DFT results

Q: What does SevenNet-0 (machine-learned potential) give for ω-Zr (P6/mmm)?
A: The mean atomic volume is 23.2 Å³ per atom.
In experiments on Zr (Im-3m), the volume is 23.72 Å³/atom (diffraction).

Q: What does r²SCAN+D3(BJ) give for TeSe₂ (C2) (under an applied pressure of 2 GPa)?
A: The lattice parameter b is 4.080 Å, the length of lattice vector c is 5.374 Å, the ρ_calc is 5.981 g/cm^3, the mean nearest-neighbour distance is 2.505 Å, the minimum first-shell distance around Te is 2.625 Å and the longest Te bond length in the first coordination shell is 2.625 Å.

Q: What does PBEsol give for TiScSi (P4/nmm)?
A: The C33 is 229.1 GPa, the C44 is 63.49 GPa, the unscreened plasma energy averaged over polarisation directions is 2.804 eV, the basal-plane Drude plasma energy ħω_p is 3.242 eV, the Drude plasma energy ħω_p along the c axis is 1.602 eV and the direction-averaged ρλ is 16.96 10⁻¹⁶ Ω m².

Task: estimate the PBEsol result for Zr8AgAuGa2 (P422) (remark: doubtful: the k-mesh, or the interpolation on it, may be too coarse).
Answer: ω_max(Γ) of the simulation cell 246.5 1/cm

Q: What does PBEsol give for CaBaSe₂ (R-3m)?
A: The ⟨ε∞⟩ is 5.791, the n∞ (orientational average) is 2.406 and the birefringence (ne − no) is 0.024.

Q: What does PBEsol give for Pb2SeTe (R-3m)?
A: The lattice constant a is 4.434 Å, the length of lattice vector c is 21.71 Å, the ρ_calc is 8.369 g/cm^3 and the mean nearest-neighbour distance is 3.101 Å.

Q: What does M08-HX give for Al₂Be₂Si₂P₅N (P1) (ε = -3.6% along [100], all other strain components zero)?
A: The calculated band-gap energy is 3.61 eV.

Q: What does PET-OMat-S (machine-learned potential) give for 4H-zinc sulfide (P6₃mc)?
A: The mean atomic volume is 20.2 Å³ per atom.
Measurements on it find a volume of 19.81 Å³/atom (4-layer polytype, diffraction).

Task: estimate the LMBJ result for CdBeGe₂P₄ (I-4).
Answer: harmonic average of the effective mass of holes over crystal directions 0.306 mₑ

Q: What does PBEsol give for Sb₂GaP₃ (R3) (lattice parameters set to In₂GaP₃ values)?
A: The calculated band-gap energy is 0.00 eV.

Q: What does r2SCAN give for Y3PtNi2 (P4/mmm)?
A: The minimum optical phonon frequency ω_min at the Γ point (imaginary modes negative) is 56.76 1/cm.

Task: estimate the optB86b-vdW result for RuRh₃ (Pm-3m) (lattice parameters set to Rh₃Co values).
Answer: DOS within ~0.2 eV of EF 1.140 states/eV per atom and mean Fermi speed 5.398 10⁵ m/s

Task: estimate the PBEsol result for Al₂In₃P₂Sb₃ (R3m) (remark: without LO-TO splitting).
Answer: top zone-centre optical mode 331 1/cm

Q: What does PBEsol+DMFT give for RuN2 (Pnnm) (at 9 GPa)?
A: The largest persistent d-electron local moment in the paramagnet is 0.109 μB, the maximum equal-time d-shell moment is 1.462 μB and the quasiparticle mass enhancement factor m*/mb is 1.165.

Q: What does r2SCAN give for ZnBa₂H₆ (P-3m1) (+1.2% (0001) biaxial strain)?
A: The lattice constant a is 5.588 Å, the length of lattice vector c is 4.535 Å, the ρ_calc is 4.685 g/cm^3, the mean nearest-neighbour distance is 2.051 Å, the minimum first-shell distance around Ba is 2.729 Å and the longest Ba bond length in the first coordination shell is 2.888 Å.

Task: estimate the PBEsol result for Ba2SrNa (Cmmm) (on the lattice of Ba2SrCa) (remark: doubtful).
Answer: mean Fermi speed 2.772 10⁵ m/s